First-principles data

Q: What does rev-vdW-DF2 give for the (111) NiCo3 surface [Pm-3m, no. 221] (10.0 Å thick layer) (remark: doubtful: it includes the strain energy of another functional's geometry)?
A: The surface energy γ is 2.5 J m-2.

Task: estimate the r²SCAN+D3(BJ) result for a free-standing 2D crystal of AgNCO [P21/m, no. 11] (2-layer stack).
Answer: average nearest-neighbor distance 1.413 Å, vertical distance between the top and bottom atoms 12.47 Å and average spacing between neighboring layers 5.607 Å

Task: estimate the MACE-MPA-0 (machine-learned potential) result for Sc4AsSe4 [I4/m, no. 87].
Answer: K_0 53 GPa

Q: What does LDA give for the (100) Al2S3 surface [C2/m, no. 12] (22.3 Å thick layer)?
A: The calculated electronic band gap is 1.4 eV.
In experiments on bulk Al2S3 (wurtzite), the band gap is 4.1 eV (298 K).

Task: estimate the r²SCAN-L result for the (100) surface of Mg2CdZn2Se5 [I-4m2] (4.1 Å film) (remark: doubtful: it includes the strain energy of another functional's geometry).
Answer: surface energy γ 0.4 J m-2

Q: What does r²SCAN+D3(BJ)+SOC give for neutral antisite gold on the zirconium sublattice (AuZr) (13-fold site) in Sn2AuZr6 [P31m, no. 157] (periodic cell with 27 atoms)?
A: The N(E) within ~0.4 eV of E_F is 0.873 states/eV per atom.

Task: estimate the HSE06 result for KAs [P212121, no. 19].
Answer: volume 32 Å³ per atom
In experiments on KAs (P212121), the volume is 31.13 Å³/atom (293 K, diffraction).

Q: What does r²SCAN+rVV10 give for ZrCo2Si2 [I4/mmm, no. 139]?
A: The N(E) within ~0.4 eV of E_F is 0.482 states/eV per atom.

Task: estimate the r2SCAN result for a neutral O vacancy in La3ZnO [Imma] (30-atom cell).
Answer: N(E) within ~0.4 eV of E_F 0.771 states/eV per atom

Q: What does PBEsol give for a mercury substitutional on indium (HgIn) in InPd3 [Pmmn, no. 59] (1 in every 8 substituted)?
A: The substitution energy is 1.1 eV.

Q: What does HSE12s give for a free-standing 2D crystal of Mo3NbS8 [Cm, no. 8] (2-layer stack)?
A: The calculated electronic band gap is 0.0 eV.

Q: What does r2SCAN give for iodide of Millon's base (Hg2NI)?
A: The formation energy per atom is 0.2 eV per atom.

Task: estimate the PBEsol+DMFT result for a silver substitutional on silicon (AgSi) in B20 CoSi (1 in every 16 substituted).
Answer: largest screened d-shell local moment in the paramagnetic phase 0.164 Bohr magnetons and largest equal-time local magnetic moment of any d shell 1.302 Bohr magnetons

Q: What does PBEsol give for the (010) AlHg2KS4 surface [I222, no. 23] (11.2 Å thick layer)?
A: The calculated electronic band gap is 2.0 eV.

Q: What does LDA give for a neutral P vacancy (site 6 of 8) in InGa2Al5P8 [Pm] (32-atom cell) (remark: doubtful)?
A: The total magnetic moment per cell is 0.092 Bohr magnetons and the maximum site-projected spin moment is 0.006 Bohr magnetons.

Q: What does PBEsol give for CuW4Ta5 [P4/mmm, no. 123]?
A: The C33 is 344.3 GPa, the C44 is 69.27 GPa, the isotropic Poisson ratio (VRH) is 0.364, the polycrystalline P-wave velocity is 4.415 km s⁻¹, the transverse wave speed c_T in a polycrystalline solid is 2.038 km s⁻¹ and the θ_D^el is 270.3 K.

Q: What does BEEF-vdW give for a tungsten substitutional on zirconium (WZr) in ordered Zr0.5Ti0.5Se2 [P2/m, no. 10] (1 in every 4 substituted)?
A: The N(E) within ~0.4 eV of E_F is 0.440 states/eV per atom.

Task: estimate the SevenNet-0+D3(BJ) (machine-learned potential) result for Tl2O2ClBr [Pmm2, no. 25].
Answer: K_0 25 GPa

Q: What does mTASK give for the (100) Cd3STe2 surface [Imm2, no. 44] (11.1 Å thick layer)?
A: The calculated min. direct gap is 2.723 eV.

Q: What does PBEsol give for MoCrC [P3m1]?
A: The K_0 is 278 GPa.

Q: What does vdW-DF3-opt2 give for the (10-10) Ga2VZr6 surface [P-62m, no. 189] (19.6 Å thick layer) (remark: doubtful: it includes the strain energy of another functional's geometry)?
A: The surface energy γ is 1.8 J m-2.

Q: What does LDA give for a neutral magnesium vacancy defect (VMg) (next to 6 Ga, 2 In and 4 Mg) in Ga5InMg6 [C2/m, no. 12] (periodic cell with 24 atoms)?
A: The N(E) within ~0.4 eV of E_F is 0.381 states/eV per atom.

Task: estimate the MS-PBEl result for Sc6Mn3AlGa2C3 [C2/m] (remark: doubtful: it includes the strain energy of another functional's geometry).
Answer: formation energy per atom -0.5 eV per atom

Task: estimate the HSE06 result for the (0001) MnBa3N3 surface [P63/m, no. 176] (13.6 Å thick layer).
Answer: magnetic moment 0.2 μ_B/atom

Task: estimate the HSE06 result for GaTa4Se4S4 [F-43m, no. 216].
Answer: volume 21 Å³ per atom

Task: estimate the PET-OMat-S (machine-learned potential) result for Sn2CuAu7Ag [Cm, no. 8].
Answer: G_Hill 15.03 GPa, isotropic Young's modulus in the Voigt–Reuss–Hill (VRH) scheme 42.78 GPa, largest normal-mode wavenumber at the simulation cell's Brillouin-zone center 167.9 1/cm, isotropic Poisson ratio (VRH) 0.423, polycrystalline P-wave velocity 2.836 km s⁻¹ and transverse wave speed c_T in a polycrystalline solid 1.036 km s⁻¹

Q: What does AM05 give for a gallium substitutional on germanium (GaGe) in Nb2BGe [P63/mmc, no. 194] (1 in every 8 substituted) (remark: doubtful: it includes the strain energy of another functional's geometry)?
A: The substitution energy is 0.2 eV.

Task: estimate the r2SCAN result for a niobium substitutional on tantalum (NbTa) in Ta2Ba3O7 [I4/mmm, no. 139] (dopant: Nb, 25%).
Answer: N(E) within ~0.4 eV of E_F 0.253 states/eV per atom

Q: What does PBEsol give for the (001) surface of Hf2Ta3 [C2/m] (8.7 Å film)?
A: The N(E) within ~0.2 eV of E_F is 1.191 states/eV per atom.

Q: What does MACE-MPA-0 (machine-learned potential) give for In2SbSe [P4/mmm, no. 123]?
A: The volume is 27 Å³ per atom.

Task: estimate the HSE06 result for the (100) surface of Ag3Al [C2/m] (8.0 Å film) (remark: doubtful: the cells may differ in a second way, such as a distortion that only some of them made, so their differences needn't come from the stated change).
Answer: N(E) within ~0.2 eV of E_F 0.312 states/eV per atom

Task: estimate the PET-OMat-S (machine-learned potential) result for Al3Cu6Eu2Ba [C2/m, no. 12].
Answer: transverse wave speed c_T in a polycrystalline solid 2.086 km s⁻¹ and θ_D^el 251.1 K